Simulation summary

Ga4SbSe3 (space group I4/mmm) by GGA-PBEsol => mean atomic volume 21 A^3/atom
Al$_4$NiCo$_5$Ti$_2$ (space group I4/mmm), +1.5% [001] uniaxial strain by HSE06 hybrid DFT (remark: doubtful: the cells may differ in a second way, such as a distortion that only some of them made, so their differences needn't come from the stated change) => mean atomic volume 12 A^3/atom
NbBiCa$_2$O$_6$ (space group C2/m), -3% [010] uniaxial strain by r2SCAN meta-GGA => mean atomic volume 14 A^3/atom
MgCd2Hg2Te5 (space group Imm2) by r2SCAN meta-GGA => mean atomic volume 35 A^3/atom
V$_2$MgO$_5$ (space group Cmcm) by GGA-PBEsol => mean atomic volume 13 A^3/atom
Nb2MoO8 (space group Cmm2), +3% biaxial strain in the (001) plane by WC => mean atomic volume 15 A^3/atom
Ag$_2$LiPCl$_6$ (space group R3) by HSE06+D3 => mean atomic volume 33 A^3/atom
ordered RhAsTe$_{0.75}$Se$_{0.25}$ (space group R3) by MACE-MPA-0 (machine-learned potential) => mean atomic volume 20 A^3/atom
Al$_3$Y$_2$Si$_2$ (space group C2/m) by r2SCAN+rVV10 => mean atomic volume 19 A^3/atom; vs observed: volume 19.11 Å³/atom (293 K, diffraction)
SrBa$_2$Sb$_2$ (space group P-3m1) by DFT-LDA => mean atomic volume 40 A^3/atom
ordered Mg$_{0.25}$Cd$_{0.75}$S$_{0.75}$Te$_{0.25}$ (space group P3m1) by r2SCAN meta-GGA => mean atomic volume 27 A^3/atom
In$_4$Te$_3$ (space group Pnnm), -3% equibiaxial strain in (100) by GGA-PBEsol => mean atomic volume 30 A^3/atom; vs observed: unstrained In4Te3 (Pnnm): volume 31.62 Å³/atom (diffraction)